Simulation summary

formula, symmetry, case, method, remark, result, observed
PtPd2MnO6, Cmmm, -, DFT-PBEsol, -, DOS near EF (about ±0.2 eV) 0.402 states/eV per atom; spin polarization ratio near the Fermi energy -39.81 %; highest spin magnetic moment among all atomic sites 3.412 μ_B, -
Zn2PbSeTe2, Cm, -, DFT-r2SCAN, without LO-TO splitting, highest Γ-point phonon frequency 220 1/cm, -
SrBa2O3, Immm, -, SevenNet-0 (machine-learned potential), -, K0 68 GPa, -
KNaCaSn, F-43m, -, DFT-r2SCAN, -, directionally averaged hole effective mass (harmonic mean) 0.368 m₀, -
SnCdPb2Se4, P2/m, -, DFT-PBEsol, -, heat of formation -0.5 eV atom⁻¹, -
Mo2WTaS8, P3m1, +1.5% (0001) biaxial strain, r2SCAN+D3(BJ), -, strain along the (0001) plane normal -0.477 %, -
Hf4AlC2As, P-6m2, on the lattice of Hf4SnC2As, DFT-PBEsol, -, DOS near EF (about ±0.2 eV) 0.428 states/eV per atom, -
delafossite GaCuO2, -, "(10-10) biaxial strain, ε∥ = +1%, ε⊥ = 0", DFT-HSE06, -, theoretical E_gap 2.3 eV, "unstrained GaCuO2 (R-3m): band gap 2.55 eV (powder, optical absorption)"
LaBaTeS, C2/m, -, PET-OMAD-S (machine-learned potential), -, heat of formation -1.7 eV atom⁻¹, -
ZrTa5, Cmmm, -, DFT-PBEsol, -, Debye characteristic temperature from elastic data 237.0 K, -
HgSiF6, R-3, -, PBEsol+D3, -, atomic volume 12 Å3/atom, -
Mg2Zn2STe3, Pmm2, -, DFT-r2SCAN, -, atomic volume 28 Å3/atom, -